DFT results

formula  symmetry  case  theory  remark  work function [eV]  experiment
copper arsenide Cu2As  No. 129  (100) surface plane, 9.4-Å-thick slab  DFT-PBEsol  -  4.89  -
SnSi3CGe3  Cm  (010) surface, 7.6 Å film  DFT-HSE06  doubtful  3.75  -
PbSi3C3Sn  No. 160  nanosheet, 2 monolayers  r²SCAN+rVV10  doubtful  4.80  -
Ni-Ag compound NiAg3  No. 221  (111) surface plane, 9.2-Å-thick slab  DFT-PBE  -  4.61  -
Sn2Si3C4Ge(11-20) surface  No. 156  5.2-Å-thick slab  DFT-r2SCAN  -  4.81  -
2H-tantalum(IV) sulfide  -  nanosheet, layer number N = 1  r²SCAN+D3(BJ)  -  6.07  TaS2 (P63/mmc): work function = 5.6 eV
ordered NiSe0.5Te0.5  No. 160  nanosheet, layer number N = 1  optB88-vdW  doubtful  5.04  -
rock-salt hafnium mononitride(001) surface  No. 225  4.5-Å-thick slab  DFT-PBE  -  2.85  HfN (Fm-3m): work function = 3.7 eV
Ir-Pt compound IrPt  No. 59  (010) surface plane, 7.7-Å-thick slab  DFT-PBEsol  -  5.66  -
nickel trialuminide (NiAl3)  No. 12  (010) surface plane, 4.2-Å-thick slab  DFT-PBEsol  -  4.49  -
tin carbide (SnC)  No. 58  (001) surface plane, 7.1-Å-thick slab  DFT-PBEsol  -  4.53  -
Au  Fm-3m  (311) surface, 8.6 Å film  DFT-PBEsol  -  5.15  Au (fcc (A1), Fm-3m): work function = 4.9 eV